First-principles data

According to r²SCAN, InBr (Cmcm) has a lowest Γ-point phonon frequency excluding acoustic modes (imaginary reported as negative) of 19.13 cm-1.
At the PBEsol level, CsMg2Hg2As3 (Pmmm) shows a lowest Γ-point phonon frequency excluding acoustic modes (imaginary reported as negative) of 29.55 cm-1.
According to r²SCAN, tetragonal zircon BiVO4 (I41/amd) (+1.6% biaxial strain in the (001) plane) has a lowest Γ-point phonon frequency excluding acoustic modes (imaginary reported as negative) of 44.47 cm-1, a direction-averaged optical dielectric constant of 5.216, a long-wavelength index of refraction (isotropic average) of 2.284 and a Δn (n_e − n_o) of 0.333. As measured, unstrained BiVO4 (phase not stated) has a refractive index of 2.45 (at 670 nm, mean index).
At the EAM (force field) level, MoSi2-type Au2Al (#139) (+1.6% uniaxial strain along [110], other dimensions held) shows a lowest Γ-point phonon frequency excluding acoustic modes (imaginary reported as negative) of 88.72 cm-1.
According to r²SCAN, the nickel palladium silver oxide NiPdAg2O4 (#10) (+2% biaxial strain in the (001) plane) has a lowest Γ-point phonon frequency excluding acoustic modes (imaginary reported as negative) of 32.64 cm-1.
According to r²SCAN, Si-III (-1% biaxial strain in the (001) plane) (remark: metallic, and in good metals electrons carry most of the heat; the lattice part leaves out scattering by electrons, so may be too high) has a lowest Γ-point phonon frequency excluding acoustic modes (imaginary reported as negative) of 173.4 cm-1, a mean κ_lat (T = 300 K) of 32.00 W m⁻¹ K⁻¹ and an isotopically pure lattice thermal conductivity κ_pure at room temperature, averaged over x, y and z of 32.97 W m⁻¹ K⁻¹. When unstrained Si (Ia-3) is measured, the thermal conductivity is 20 W/(m K) (polycrystal, 300 K, measured total).
According to r²SCAN, the magnesium tin mercury telluride MgSn2HgTe4 (#10) has a lowest Γ-point phonon frequency excluding acoustic modes (imaginary reported as negative) of 25.97 cm-1.
According to PBEsol+D3(BJ), ordered Ba0.5Sr0.5Te (#160) has a lowest Γ-point phonon frequency excluding acoustic modes (imaginary reported as negative) of 83.50 cm-1.
According to PBEsol, Rb2Mg2PAs (#99) has a lowest Γ-point phonon frequency excluding acoustic modes (imaginary reported as negative) of 71.35 cm-1, a direction-averaged optical dielectric constant of 6.634 and a long-wavelength index of refraction (isotropic average) of 2.576.
At the HSE06 level, SrMgZn2Ga2 intermetallic (#164) shows a lowest Γ-point phonon frequency excluding acoustic modes (imaginary reported as negative) of 50.10 cm-1.
According to PBEsol, PdZn2 intermetallic (#164) has a lowest Γ-point phonon frequency excluding acoustic modes (imaginary reported as negative) of 95.67 cm-1.
At the HSE06 level, the chromium nitride Cr3N2 (#166) (-2.4% uniaxial strain along [1-100]) shows a lowest Γ-point phonon frequency excluding acoustic modes (imaginary reported as negative) of 152.2 cm-1.
At the PBEsol level, Ruddlesden-Popper Ba2SnO4 (I4/mmm) (+3% uniaxial strain along [100]) shows a lowest Γ-point phonon frequency excluding acoustic modes (imaginary reported as negative) of 82.01 cm-1, a mean κ_lat (T = 300 K) of 3.456 W m⁻¹ K⁻¹, a phonon thermal conductivity perpendicular to the c-axis at room temperature of 3.557 W m⁻¹ K⁻¹, a κ_L along the c axis at room temperature of 3.253 W m⁻¹ K⁻¹ and an isotopically pure lattice thermal conductivity κ_pure at room temperature, averaged over x, y and z of 3.466 W m⁻¹ K⁻¹.
According to r²SCAN, Sr2Ag2PAs (P-6m2) (at 1 GPa) has a lowest Γ-point phonon frequency excluding acoustic modes (imaginary reported as negative) of 67.00 cm-1.
At the PET-OMat-S (machine-learned potential) level, MgGeTe2 (#166) shows a lowest Γ-point phonon frequency excluding acoustic modes (imaginary reported as negative) of 45.64 cm-1.
At the HISS level, GeS2 (#122) (+3% biaxial strain in the (001) plane, other dimensions held) shows a lowest Γ-point phonon frequency excluding acoustic modes (imaginary reported as negative) of 96.26 cm-1.